tetragonal AgMg2GaS4 (space group I-42m) by DFT-r2SCAN → volume per atom 22.1 Å3/atom
tetragonal Li2CaCeF8 (space group I-4) by r2SCAN+rVV10 → volume per atom 12.1 Å3/atom
tetragonal ScNbGe (space group I4/mmm) by DFT-PBEsol → volume per atom 18.3 Å3/atom
LiTi4O8 (space group Cm) by DFT-r2SCAN → volume per atom 11.3 Å3/atom
hexagonal ordered InTe0.75S0.25 (space group P63mc) by r2SCAN+rVV10 → volume per atom 33.3 Å3/atom
tetragonal Ga4GeSb2Te (space group I-42m) by DFT-HSE06 → volume per atom 27.8 Å3/atom
orthorhombic Sr4(CN2)N2 (space group Pnma) by DFT-HSE06 → volume per atom 18.9 Å3/atom [observed: volume 18.72 Å³/atom (150 K, diffraction)]
rhombohedral MgSnO3 (space group R3c) by DFT-r2SCAN → volume per atom 11.1 Å3/atom
monoclinic Sr4BiO7 (space group P21) by DFT-r2SCAN → volume per atom 16.2 Å3/atom
tetragonal Nb2RuB2 (space group P4/mnc) by DFT-PBEsol → volume per atom 11.7 Å3/atom
tetragonal Cu2BeGeTe4 (space group I-4) by DFT-r2SCAN → volume per atom 25.6 Å3/atom
tetragonal TiMo4 (space group I4/m) by DFT-r2SCAN → volume per atom 15.6 Å3/atom
defect chalcopyrite HgIn2Te4 by r2SCAN+rVV10 → volume per atom 35.1 Å3/atom [observed: volume 33.81 Å³/atom (diffraction)]
monoclinic ScB3O6 (space group C2) by r2SCANh → volume per atom 11.4 Å3/atom
monoclinic Ni3Mo2O8(TeO3) (space group C2/m) by DFT-r2SCAN → volume per atom 12.0 Å3/atom [observed: volume 12.08 Å³/atom (293 K, diffraction)]
tetragonal Sc2InAl2 (space group P4/mbm) by DFT-r2SCAN → volume per atom 20.6 Å3/atom
rhombohedral ZnTe6O13 (space group R-3) by DFT-r2SCAN → volume per atom 14.4 Å3/atom [observed: volume 14.03 Å³/atom (86 K, diffraction)]
InSiTe3 (space group P-31m) by HSE06+D3 → volume per atom 29.1 Å3/atom
monoclinic Sr2Ga2TaSbO10 (space group P2/c) by DFT-r2SCAN → volume per atom 13.5 Å3/atom
hexagonal Ta2Cr3Si (space group P63/mmc) by DFT-r2SCAN → volume per atom 13.6 Å3/atom
tetragonal Sc4Al2O (space group I4/mmm) by DFT-r2SCAN → volume per atom 19.4 Å3/atom
Mn3SiN (space group I4/mcm) by DFT-r2SCAN → volume per atom 11.4 Å3/atom
hexagonal LaNbSi3 (space group P63/mmc) by DFT-r2SCAN → volume per atom 19.6 Å3/atom
MgCdTe2 (space group R3m) by DFT-r2SCAN → volume per atom 34.5 Å3/atom